Computed values

CuTi<sub>2</sub>Sb<sub>3</sub> (space group P-4m2)
functional: r²SCAN+rVV10
volume: 19.5 Å³/atom
experiment: volume 22.18 Å³/atom (diffraction)

CuTbO<sub>2</sub> (space group R-3m)
functional: DFT-r2SCAN
volume: 15.6 Å³/atom